Simulation summary

Y₄IrCuZn₂ (space group R3̄m, No. 166) by optB88-vdW -> density of states within about 0.2 eV of the Fermi energy 0.568 states/eV per atom
AuZn4Al5 (space group Cm), on the lattice of AuCu4Al5 by SCAN -> density of states within about 0.2 eV of the Fermi energy 0.339 states/eV per atom
K₂TaBiO₆ (space group P4/mmm, No. 123) by DFT-LDA (remark: doubtful) -> density of states within about 0.2 eV of the Fermi energy 0.273 states/eV per atom
TaC (space group F-43m) by r2SCAN+D3(BJ)-ATM -> density of states within about 0.2 eV of the Fermi energy 0.319 states/eV per atom, average Fermi velocity 7.601 10⁵ m/s, Hill shear modulus 91.04 GPa, Hill-averaged Young's modulus 242.5 GPa, relative energy (rocksalt phase = 0) 514.4 meV/atom; vs experimental value: TaC (B1, Fm-3m): shear modulus = 220 GPa (300 K); TaC (Fm-3m): Young's modulus = 550 GPa
CaSrSn₂Se₆ (space group P4/mmm, No. 123) by GGA-PBEsol -> density of states within about 0.2 eV of the Fermi energy 0.456 states/eV per atom, relative energy E_rel (reference: Imm2 structure) 222.4 meV/atom
KLaRu₂O₆ (space group P4/mmm, No. 123) by WC -> density of states within about 0.2 eV of the Fermi energy 0.677 states/eV per atom, spin polarisation in the vicinity of the Fermi level 7.66 %
karelianite (vanadium trioxide), +2.4% uniaxial strain along [0001] by r2SCAN+rVV10 (remark: doubtful) -> density of states within about 0.2 eV of the Fermi energy 0.513 states/eV per atom, spin polarisation in the vicinity of the Fermi level 36.97 %
Nb₂WMo₂ (space group R3̄m, No. 166), -1% biaxial strain in the (0001) plane by r²SCAN -> density of states within about 0.2 eV of the Fermi energy 0.499 states/eV per atom, average in-plane stress (tensile positive) -2.896 GPa
NiCoIn (space group P3m1) by GGA-PBEsol -> density of states within about 0.2 eV of the Fermi energy 1.179 states/eV per atom, spin polarisation in the vicinity of the Fermi level -58.36 %, largest atomic spin magnetic moment 1.630 μ_B
Ti₂S₂SeTe (space group P3m1, No. 156), on the lattice of Mo2S2SeTe by GGA-PBE -> density of states within about 0.2 eV of the Fermi energy 0.703 states/eV per atom
MoReS₂Se₂, atomically thin sheet, +3% uniaxial strain in its plane, at right angles to a shortest lattice vector by WC -> density of states within about 0.2 eV of the Fermi energy 0.467 states/eV per atom
CdSnSeTe (space group Pmm2, No. 25), on the lattice of CdZnSeTe by PBE+D3 -> density of states within about 0.2 eV of the Fermi energy 0.282 states/eV per atom, average Fermi velocity 4.415 10⁵ m/s
HfVO₄ (space group Cmmm, No. 65) by WC -> density of states within about 0.2 eV of the Fermi energy 0.553 states/eV per atom, spin polarisation in the vicinity of the Fermi level 100 %, largest atomic spin magnetic moment 1.002 μ_B
InSbPAs (space group Pmm2, No. 25) by GGA-PBEsol (remark: doubtful: it relaxed to a cell whose proportions differ from the given one's by over 8%) -> density of states within about 0.2 eV of the Fermi energy 0.290 states/eV per atom, average Fermi velocity 7.252 10⁵ m/s
MoSi₂C₃ (space group Imm2, No. 44), -0.75% uniaxial strain along [100] by DFT-LDA -> density of states within about 0.2 eV of the Fermi energy 0.446 states/eV per atom
MoVS₄ (space group P6̄m2, No. 187), +3% biaxial strain in the (0001) plane by LAK -> density of states within about 0.2 eV of the Fermi energy 0.122 states/eV per atom, spin polarisation in the vicinity of the Fermi level -6.51 %, largest atomic spin magnetic moment 1.097 μ_B
cobalt monosilicide (space group Pnma, No. 62) by GGA-PBE -> density of states within about 0.2 eV of the Fermi energy 0.423 states/eV per atom, spin polarisation in the vicinity of the Fermi level -17.38 %, largest atomic spin magnetic moment 0.317 μ_B
PtCoB2 (space group P21/m), on the lattice of FeCoB2 by PW91 -> density of states within about 0.2 eV of the Fermi energy 0.511 states/eV per atom
Co₃Ag₃Sn₂ (space group R3m, No. 160), no spin by DFT-LDA -> density of states within about 0.2 eV of the Fermi energy 1.290 states/eV per atom
Hf₂CN (space group R3̄m, No. 166), +3% biaxial strain in the (11-20) plane, other dimensions held by GGA-PBE -> density of states within about 0.2 eV of the Fermi energy 0.238 states/eV per atom, average Fermi velocity 8.610 10⁵ m/s, strain energy Es 39.26 meV/atom, average in-plane stress (tensile positive) 16.26 GPa
Mo₅Ag₂ (space group Fmmm, No. 69), -2.25% biaxial strain in the (001) plane by GGA-PBEsol -> density of states within about 0.2 eV of the Fermi energy 0.683 states/eV per atom, strain energy Es 24.06 meV/atom, average in-plane stress (tensile positive) -11.18 GPa
WMo (space group Cmmm, No. 65), on the lattice of NbMo by GGA-PBEsol -> density of states within about 0.2 eV of the Fermi energy 0.559 states/eV per atom, average Fermi velocity 7.198 10⁵ m/s
HfZrNbN₃ (space group Imm2, No. 44), +2% uniaxial strain along [100], other dimensions held by LAK -> density of states within about 0.2 eV of the Fermi energy 0.301 states/eV per atom
CoAgCu (space group P3m1, No. 156) by GGA-PBEsol (remark: not the ground state) -> density of states within about 0.2 eV of the Fermi energy 0.862 states/eV per atom, average Fermi velocity 3.693 10⁵ m/s, spin polarisation in the vicinity of the Fermi level -64.05 %, largest atomic spin magnetic moment 1.677 μ_B
NbMoRu₂ (space group P4/mmm, No. 123), +1.5% biaxial strain in the (100) plane, other dimensions held by GGA-PBE -> density of states within about 0.2 eV of the Fermi energy 1.141 states/eV per atom
HfZr₂VN₂ (space group Amm2, No. 38) by GGA-PBEsol -> density of states within about 0.2 eV of the Fermi energy 0.525 states/eV per atom
NiPt3Si4 (space group Pm), +2% biaxial strain in the (100) plane by vdW-DF-C09 -> density of states within about 0.2 eV of the Fermi energy 0.307 states/eV per atom
Co2PdSi6 (space group Immm) by DFT-LDA -> density of states within about 0.2 eV of the Fermi energy 0.271 states/eV per atom
CSi₅ (space group I4̄m2, No. 119), +2.25% shear strain between [100] and [001] by r²SCAN -> density of states within about 0.2 eV of the Fermi energy 0.039 states/eV per atom
bcc indium metal by SCAN -> density of states within about 0.2 eV of the Fermi energy 0.434 states/eV per atom, average Fermi velocity 15.74 10⁵ m/s
Sn₂Si₃ (space group C2/m, No. 12), on the lattice of Ge2Si3 by GGA-PBEsol -> density of states within about 0.2 eV of the Fermi energy 0.104 states/eV per atom
NiPt (space group R3̄m, No. 166) by r²SCAN -> density of states within about 0.2 eV of the Fermi energy 1.096 states/eV per atom, average Fermi velocity 3.744 10⁵ m/s, spin polarisation in the vicinity of the Fermi level -64.07 %, largest atomic spin magnetic moment 0.917 μ_B; vs experimental value: Ni0.5Pt0.5 (alloy, Fm-3m): ordered moment = 0.28 μB (for Ni, magnetic diffuse neutron scattering)